| Formula | Symmetry | experiment | Functional | Remark | Result |
|---|---|---|---|---|---|
| rhombohedral Ba2FeK2Nb3O12 | R3m, no. 160 | - | r²SCAN+U | - | highest magnetic moment on any atom 4.06 μ_B; saturation magnetisation μ_0M_s 0.00 T; ferromagnetic stabilization energy relative to the lowest competing magnetic order -22 meV per magnetic atom |
| tetragonal Ru2SbTi | I4/mmm, no. 139 | - | r²SCAN+rVV10 | the magnetic order is undecided | highest magnetic moment on any atom 0.47 μ_B; saturation magnetisation μ_0M_s 0.19 T; abs(P(E_F)) 88 %; ferromagnetic stabilization energy relative to the lowest competing magnetic order 2 meV per magnetic atom |
| Nd2Mn2O7 | P21 | - | r²SCAN+U | 4f moments left out; the magnetic order is undecided | highest magnetic moment on any atom 2.58 μ_B; saturation magnetisation μ_0M_s 0.54 T; ferromagnetic stabilization energy relative to the lowest competing magnetic order 1 meV per magnetic atom |
| monoclinic AgAs3Ca2Ni2O12 | C2/c, no. 15 | - | r²SCAN+U | - | highest magnetic moment on any atom 1.73 μ_B; saturation magnetisation μ_0M_s 0.00 T; ferromagnetic stabilization energy relative to the lowest competing magnetic order -3 meV per magnetic atom |
| Ba3Sc2Ir2O12 | Pn-3m | - | r²SCAN | - | highest magnetic moment on any atom 1.06 μ_B; saturation magnetisation μ_0M_s 0.00 T; ferromagnetic stabilization energy relative to the lowest competing magnetic order -102 meV per magnetic atom |
| tetragonal AsMo2 | P4/nmm, no. 129 | - | r²SCAN | - | highest magnetic moment on any atom 0.58 μ_B; saturation magnetisation μ_0M_s 0.00 T; abs(P(E_F)) 0.00 %; ferromagnetic stabilization energy relative to the lowest competing magnetic order -21 meV per magnetic atom |
| rhombohedral FeO12Ti4Zn3 | R3, no. 146 | - | r²SCAN | the magnetic order is undecided | highest magnetic moment on any atom 3.43 μ_B; saturation magnetisation μ_0M_s 0.23 T; ferromagnetic stabilization energy relative to the lowest competing magnetic order 0.0 meV per magnetic atom |
| triclinic CuF6Pt | P-1, no. 2 | - | r²SCAN+U | the magnetic order is undecided | highest magnetic moment on any atom 0.82 μ_B; saturation magnetisation μ_0M_s 0.12 T; ferromagnetic stabilization energy relative to the lowest competing magnetic order 0.0 meV per magnetic atom |
| hexagonal CoNi3 | P-6m2, no. 187 | Co0.25Ni0.75 (alloy, Fm-3m): saturation moment per atom 0.89 μB; CoNi3 (alloy, Fm-3m): ordered moment 1.9 μB (for Co, neutron diffuse scattering) | r²SCAN | - | highest magnetic moment on any atom 2.01 μ_B; saturation magnetisation μ_0M_s 1.12 T; abs(P(E_F)) 75 %; ferromagnetic stabilization energy relative to the lowest competing magnetic order 24 meV per magnetic atom |
| orthorhombic O4RaRu | Pnma, no. 62 | - | r²SCAN | - | highest magnetic moment on any atom 0.79 μ_B; saturation magnetisation μ_0M_s 0.00 T; ferromagnetic stabilization energy relative to the lowest competing magnetic order -10 meV per magnetic atom |
| monoclinic Cu7Ge8MgO24 | P2/m, no. 10 | - | GGA-PBEsol | - | highest magnetic moment on any atom 0.63 μ_B; saturation magnetisation μ_0M_s 0.02 T; ferromagnetic stabilization energy relative to the lowest competing magnetic order -60 meV per magnetic atom |
| MnSe | P63mc | - | r²SCAN | - | highest magnetic moment on any atom 4.26 μ_B; saturation magnetisation μ_0M_s 0.00 T; ferromagnetic stabilization energy relative to the lowest competing magnetic order -122 meV per magnetic atom |
| Gd2Si2O7 | C2/m | - | r²SCAN | - | highest magnetic moment on any atom 6.86 μ_B; saturation magnetisation μ_0M_s 0.00 T; ferromagnetic stabilization energy relative to the lowest competing magnetic order -3 meV per magnetic atom |
| cubic Co4LuZr | F-43m, no. 216 | - | r²SCAN | - | highest magnetic moment on any atom 1.35 μ_B; saturation magnetisation μ_0M_s 0.51 T; abs(P(E_F)) 25 %; ferromagnetic stabilization energy relative to the lowest competing magnetic order 40.9 meV per magnetic atom |
| tetragonal BaFe2As2 (Ba122) | I4/mmm, no. 139 | ordered moment 0.87 μB (for Fe) | r²SCAN | - | highest magnetic moment on any atom 2.91 μ_B; saturation magnetisation μ_0M_s 0.00 T; abs(P(E_F)) 0.00 %; ferromagnetic stabilization energy relative to the lowest competing magnetic order -279 meV per magnetic atom |
| LaGdCuTiO6 | P21/m | - | r²SCAN+U | - | highest magnetic moment on any atom 6.86 μ_B; saturation magnetisation μ_0M_s 0.00 T; ferromagnetic stabilization energy relative to the lowest competing magnetic order -26 meV per magnetic atom |
| trigonal CoCu | P-3m1, no. 164 | - | r²SCAN | the magnetic order is undecided | highest magnetic moment on any atom 1.94 μ_B; saturation magnetisation μ_0M_s 0.00 T; abs(P(E_F)) 0.00 %; ferromagnetic stabilization energy relative to the lowest competing magnetic order -1 meV per magnetic atom |
| Dy6ReO12 | R-3 | - | r²SCAN | 4f moments left out; the magnetic order is undecided | highest magnetic moment on any atom 0.46 μ_B; saturation magnetisation μ_0M_s 0.05 T; ferromagnetic stabilization energy relative to the lowest competing magnetic order 0.0 meV per magnetic atom |
| monoclinic AlO8RbV3 | Cm, no. 8 | - | r²SCAN+U | the magnetic order is undecided | highest magnetic moment on any atom 0.83 μ_B; saturation magnetisation μ_0M_s 0.24 T; ferromagnetic stabilization energy relative to the lowest competing magnetic order 0.0 meV per magnetic atom |
| monoclinic Bi5Ir2O12 | C2/m, no. 12 | - | r²SCAN | - | highest magnetic moment on any atom 0.25 μ_B; saturation magnetisation μ_0M_s 0.00 T; abs(P(E_F)) 0.00 %; ferromagnetic stabilization energy relative to the lowest competing magnetic order -6 meV per magnetic atom |
| WMn3B4 | Pm | - | r²SCAN | - | highest magnetic moment on any atom 2.54 μ_B; saturation magnetisation μ_0M_s 1.15 T; abs(P(E_F)) 9 %; ferromagnetic stabilization energy relative to the lowest competing magnetic order 75 meV per magnetic atom |
| monoclinic CrF5Sr | C2/c, no. 15 | - | r²SCAN+U | - | highest magnetic moment on any atom 2.37 μ_B; saturation magnetisation μ_0M_s 0.00 T; ferromagnetic stabilization energy relative to the lowest competing magnetic order -3 meV per magnetic atom |
| ScHf2Ta4Nb8 | I4/mmm | - | r²SCAN | the magnetic order is undecided | highest magnetic moment on any atom 0.47 μ_B; saturation magnetisation μ_0M_s 0.05 T; abs(P(E_F)) 5 %; ferromagnetic stabilization energy relative to the lowest competing magnetic order -1 meV per magnetic atom |
| tetragonal CoFe3 | P4/mmm, no. 123 | CoFe3 (phase not stated): saturation magnetisation 2.504 T (298 K) | r²SCAN | - | highest magnetic moment on any atom 2.87 μ_B; saturation magnetisation μ_0M_s 2.48 T; abs(P(E_F)) 18 %; ferromagnetic stabilization energy relative to the lowest competing magnetic order 220 meV per magnetic atom |
| orthorhombic B4NiO7 | Ama2, no. 40 | - | r²SCAN+U | - | highest magnetic moment on any atom 1.71 μ_B; saturation magnetisation μ_0M_s 0.00 T; ferromagnetic stabilization energy relative to the lowest competing magnetic order -8 meV per magnetic atom |
| β′-lithium nickel phosphate | - | LiNiPO4 (olivine, Pnma): ordered moment 2.2 μB (for Ni) | r²SCAN+U | - | highest magnetic moment on any atom 1.73 μ_B; saturation magnetisation μ_0M_s 0.00 T; ferromagnetic stabilization energy relative to the lowest competing magnetic order -7 meV per magnetic atom |
| cubic F6FeLiRb2 | Fm-3m, no. 225 | - | r²SCAN | - | highest magnetic moment on any atom 4.03 μ_B; saturation magnetisation μ_0M_s 0.00 T; ferromagnetic stabilization energy relative to the lowest competing magnetic order -2 meV per magnetic atom |
| monoclinic As7Ba3Cd4CeLiMg | Pm, no. 6 | - | r²SCAN | - | highest magnetic moment on any atom 1.04 μ_B; saturation magnetisation μ_0M_s 0.00 T; ferromagnetic stabilization energy relative to the lowest competing magnetic order -1 meV per magnetic atom |
| rhombohedral BaCu4Pr3 | R-3m, no. 166 | - | r²SCAN+rVV10 | 4f moments left out | highest magnetic moment on any atom 0.14 μ_B; saturation magnetisation μ_0M_s 0.00 T; abs(P(E_F)) 0.00 %; ferromagnetic stabilization energy relative to the lowest competing magnetic order -30 meV per magnetic atom |
| tetragonal Ca2LiN2Ni | P4_2/mnm, no. 136 | - | r²SCAN | - | highest magnetic moment on any atom 0.73 μ_B; saturation magnetisation μ_0M_s 0.13 T; ferromagnetic stabilization energy relative to the lowest competing magnetic order 2 meV per magnetic atom |
| AgMnSe2 | Cm | - | r²SCAN | - | highest magnetic moment on any atom 3.96 μ_B; saturation magnetisation μ_0M_s 0.54 T; abs(P(E_F)) 100 %; ferromagnetic stabilization energy relative to the lowest competing magnetic order 15 meV per magnetic atom |
| tetragonal Au5Fe2Ir | P4/mmm, no. 123 | - | r²SCAN | - | highest magnetic moment on any atom 3.29 μ_B; saturation magnetisation μ_0M_s 0.00 T; abs(P(E_F)) 0.00 %; ferromagnetic stabilization energy relative to the lowest competing magnetic order -104 meV per magnetic atom |